Computed values

crystal	space group	case	method	remark	result	observed
CaCu3O4	Cmmm	Ba substituting for Ca, 1 in 4	DFT (r2SCAN)	-	net spin moment of the cell 4 μB; largest spin moment on one atom 0.575 μB	-
VMo₂(001)	I4/mmm	18.4 Å thick film	DFT (r2SCAN)	-	mean distance to the nearest neighbour 2.637 Å; distance between the film's outermost nuclei 16.65 Å; shortest distance between two atoms 2.570 Å	-
CePd₂In	P6₃/mmc	-	DFT-PBEsol	-	volume 20.3 Å³/atom	volume = 21.32 Å³/atom (diffraction)
RhIn₂	I4/mcm	-	DFT (r2SCAN)	-	lattice constant a 6.420 Å; lattice constant c 5.916 Å	-
MgIr₂Zn₆(112̄0)	R3̄m	14.6 Å thick film	HSE12s	-	density of states within about 0.2 eV of the Fermi level 0.257 states/eV per atom	-
MgAc₂O₄(100)	I4/mmm	5.9 Å thick film	SOGGA	doubtful: it includes the strain energy of another functional's geometry	surface energy 1.33 J/m2	-
NiAl₅(101̄0)	P3̄m1	9.8 Å thick film	DFT-PBEsol	-	work function 4.06 eV	-
ZnIn₂S₄	R3m	two-dimensional structure, 1-layer	rVV10	doubtful	work function 4.55 eV	-
Ti₃Rh₂NiGaAl₂	Amm2	Nb_{Ti} center (site 1 of 2), doped with 16.7% niobium	optB86b-vdW	-	density of states within about 0.4 eV of the Fermi level 0.589 states/eV per atom	-
TaRuCoZn	F4̄3m	-	r²SCAN+rVV10	-	volume 13.4 Å³/atom	-
Sn₃Se₃S	-	neutral Sn_{Se} center (2-fold site) in a sheet, calculated in a cell of 28 atoms	N12-SX	doubtful	electron affinity 3.92 eV	-
ScIrCoSn	F4̄3m	-	r²SCAN+rVV10	doubtful: it includes the strain energy of another functional's geometry	formation energy -0.63 eV/atom	-